Experiment gives unstrained MoP (P-6m2) a volume of 14.35 Å³/atom (diffraction). At the PET-MAD-S 1.6 (machine-learned potential) level, MoP (P63/mmc) (+3% biaxial strain in the (10-10) plane) shows a volume per atom of 15.0 Å³/atom.

According to DFT-PBE, MnFe2Ge (R-3m) (-3% biaxial strain in the (0001) plane) (remark: doubtful) has a volume per atom of 11.1 Å³/atom.

At the r2SCAN+D3(BJ) level, Ga3AlP4 (P-4m2) shows a volume per atom of 20.1 Å³/atom.

According to PW91, CaGaAl2As (P3m1) has a volume per atom of 22.3 Å³/atom.